Task: estimate the PBE+D3 result for orthorhombic ordered Sn0.5Si0.5O2 (Cmmm) (ε_biax = +2% in the (001) plane).
Answer: calculated minimum vertical band gap 1.344 eV

Task: estimate the PBE result for rhombohedral ordered Mg0.5Zn0.5O (R3m) (ε_biax = -2% in the (10-10) plane).
Answer: calculated minimum vertical band gap 1.618 eV
Experimentally, Mg0.5Zn0.5O (alloy, P63mc) has a band gap of 4.5 eV (film).

Q: What does LDA give for trigonal ordered Cd0.25Zn0.75Se0.25Te0.75 (P3m1) (remark: doubtful: the gap is so narrow that the bands may be crossed or inverted)?
A: The calculated minimum vertical band gap is 0.113 eV.

Task: estimate the HSE06@PBE result for cubic cesium hafnium iodide (Fm-3m).
Answer: calculated minimum vertical band gap 3.307 eV

Q: What does HSE06 give for monoclinic ordered Mg0.5Cd0.25Zn0.25O (Pm)?
A: The calculated minimum vertical band gap is 2.708 eV.

Task: estimate the HSE06 result for luzonite-type Al0.25Ga0.75As.
Answer: calculated minimum vertical band gap 1.171 eV
In experiments on Al0.25Ga0.75As (alloy, F-43m), the band gap is 1.81 eV (film, 300 K, direct, reflectivity).

Q: What does GW (G0W0 from PBE) give for 2H-silicon carbide (+1% uniaxial deformation along [0001], cell otherwise fixed)?
A: The calculated minimum vertical band gap is 4.956 eV.
Measurements on unstrained SiC (3C, F-43m) find a smallest direct gap of 6.0 eV (298 K).

Task: estimate the GW (G0W0 from PBE) result for orthorhombic HfTeO4 (Cmmm).
Answer: calculated minimum vertical band gap 2.506 eV

Q: What does GLLB-SC give for trigonal ordered In0.5Al0.5N (P3m1) (ε_biax = +2% in the (0001) plane)?
A: The calculated minimum vertical band gap is 1.934 eV.
Experimentally, In0.5Al0.5N (alloy, wurtzite, P63mc) has an optical gap of 2.56 eV (film, sputtered on sapphire, degenerate n-type 10^20-10^21 cm-3, Burstein-Moss shifted).

Q: What does PBE give for a 2D form of hafnium disulfide?
A: The calculated minimum vertical band gap is 2.077 eV.

Q: What does LDA give for gamma-stannous fluoride (+1.5% [001] uniaxial strain)?
A: The calculated minimum vertical band gap is 3.688 eV.

Task: estimate the PBE result for zinc-blende GaAs (F-43m).
Answer: calculated minimum vertical band gap 0.375 eV
Experiment gives it a band gap of 1.4 eV (300 K).

Task: estimate the LDA result for a sheet of Ge2PBr.
Answer: calculated minimum vertical band gap 1.277 eV

Task: estimate the r2SCAN result for ScIn2N3 (P3m1).
Answer: calculated minimum vertical band gap 1.052 eV

Task: estimate the HSEsol result for monoclinic TiSiN2O (Cc) (+0.5% [001] uniaxial strain).
Answer: calculated minimum vertical band gap 3.763 eV

Q: What does HSE06@PBE give for alpha-quartz-type beryllium fluoride ((0001) biaxial strain, ε∥ = +1.5%, ε⊥ = 0)?
A: The calculated minimum vertical band gap is 10.76 eV.

Task: estimate the PBEsol result for monoclinic ordered Cd0.5Zn0.5MoO4 (P2) (ε_biax = -0.8% in the (100) plane).
Answer: calculated minimum vertical band gap 2.311 eV

Task: estimate the r²SCAN0 result for monoclinic TiHf2S6 (C2/m).
Answer: calculated minimum vertical band gap 2.317 eV

Q: What does GFN1-xTB (tight binding) give for trigonal GeTi3O8 (P312) (-3% [0001] uniaxial strain)?
A: The calculated minimum vertical band gap is 3.238 eV.

Task: estimate the PBE0@PBE result for monoclinic ordered W0.25Mo0.75S0.75Te1.25 (Pm) (under an applied pressure of 1 GPa).
Answer: calculated minimum vertical band gap 2.124 eV

Task: estimate the PBE result for NaNbO2 (P63/mmc).
Answer: calculated minimum vertical band gap 1.651 eV

Q: What does GW (G0W0 from PBE) give for orthorhombic Zn2CdCaO4 (Amm2) (ε_biax = -1.5% in the (010) plane)?
A: The calculated minimum vertical band gap is 1.812 eV.

Task: estimate the HSE06@PBE result for trigonal ordered Ga2.5Al2.5C3N (P3m1).
Answer: calculated minimum vertical band gap 2.070 eV

Task: estimate the HSE06@PBE result for Si3GeO8 (C2).
Answer: calculated minimum vertical band gap 6.550 eV